Simulation summary

## Sc6SbAs2S3 [No. 12]
r2SCAN results
N(EF) including spin-orbit coupling: 0.38 per eV per atom

## Sc2Nb3Si3 [No. 38]
r2SCAN results
formation enthalpy: -0.74 eV per atom

## La3CuAu2 [No. 65]
r2SCAN results
Vzz at the Cu nucleus: 1.02 ×10²¹ V/m²
asymmetry parameter η of the Cu EFG tensor: 0.65
abs(CQ) for Cu: 5.42 MHz
highest ν_NQR(Cu): 2.90 MHz

## In2PaBr6 [P21/c]
r2SCAN+rVV10 results
cell volume per atom: 34.6 Å³ per atom

## ScTi3 [No. 59]
r2SCAN results
Fermi-level density of states: 0.90 per eV per atom

## CuAu6Ga2 [C2/m]
r2SCAN results
cell volume per atom: 16.7 Å³ per atom

## Sr2Zn3InAl4 [No. 115]
r2SCAN results
interband contribution to ε2 at 3 eV: 19
interband contribution to ε2 at 5 eV: 4.7

## Sr2CaTi3O9 [No. 42]
r2SCAN results
DOS effective mass md* of the conduction band: 2.0 m_e
conduction band effective density of states Nc at 300 K: 7e+19 per cm³
energy offset of the second conduction band from the first: 0.00 eV
hole eff. mass: 2.0 m_e
mh* (DOS): 4.8 m_e
NV (300 K): 2.6e+20 per cm³

## spinel mercury chromite
HSE06 results
size of the largest magnetic moment inside any chromium atomic sphere: 2.51 μB
measured: ordered moment 1.74 μB (for Cr, assuming a single magnetic phase, at a low temperature, by neutron diffraction, on a polycrystal)

## TaV2Pt [No. 40]
r2SCAN results
number of 5d electrons per tantalum atom in filled states: 4.1
mean energy of the filled tantalum 5d states measured from the Fermi level: -2.68 eV
number of 3d electrons per vanadium atom in filled states: 3.9
mean energy of the filled vanadium 3d states measured from the Fermi level: -1.72 eV
number of 5d electrons per platinum atom in filled states: 8.7
mean energy of the filled platinum 5d states measured from the Fermi level: -4.72 eV

## C5H5CoN7O2 [No. 14]
HSE06 results
calculated Eg: 3.32 eV

## Pt2MnAl [I4/mmm]
r2SCAN with spin–orbit coupling results
anisotropy constant K: 7.59 MJ/m³
MAE: 2.8 meV per magnetic atom

## HfV2Mo [Immm]
r2SCAN results
slope of ln(magnetic moment) vs. ln(volume): 4.45
incompressibility K: 125 GPa

## rubidium hexafluorohafnate(IV) [No. 136]
r2SCAN results
DOS effective mass md* of the conduction band: 0.61 m_e
conduction band effective density of states Nc at 300 K: 1.2e+19 per cm³
energy offset of the second conduction band from the first: 0.86 eV
hole eff. mass: 39 m_e
mh* (DOS): 22 m_e
NV (300 K): 2.5e+21 per cm³

## KNdTe4 [P4/nbm]
r2SCAN+rVV10 results
average Bader charge of K: 0.80 e
average Bader charge of Nd: 1.71 e
average Bader charge of Te: -0.63 e

## Cu(NO3)2 [P-1]
r2SCAN+U+rVV10 results
Curie–Weiss θ: 18 K

## ScTiCu4 [P4/mmm]
r2SCAN results
worst-axis resistivity scaling figure of merit ρ0 × λ: 102 ×10⁻¹⁶ Ω m²

## Ac2GeF8 [No. 5]
r2SCAN results
electron band mass: 2.30 m_e

## YbH2P2O7 [No. 15]
r2SCAN results
calculated band gap including spin-orbit coupling: 0.00 eV

## lead(II) tellurate [No. 15]
r2SCAN results
effective mass mn* for electrons 17° away from the c axis: 0.98 m_e
b-axis electron effective mass: 1.0 m_e
me* (17° from a*): 3.5 m_e

## indium orthotantalate [No. 30]
r2SCAN results
incompressibility K: 181 GPa
measured: InTaO4 (wolframite, P2/c): bulk modulus 179 GPa

## La2Ce3YN6 [No. 12]
r2SCAN results
formation enthalpy: -1.67 eV per atom

## CrMnP2 [Pmn21]
r2SCAN results
local magnetic moment on Cr: -2.06 μB
local magnetic moment on Mn: 3.20 μB

## YCo3 [No. 166]
r2SCAN results
interband contribution to ε2 at 0.5 eV: 77
interband contribution to ε2 at 0.75 eV: 58
interband contribution to ε2 at 1 eV: 40
interband contribution to ε2 at 1.25 eV: 33
interband contribution to ε2 at 1.5 eV: 30
interband contribution to ε2 at 2 eV: 24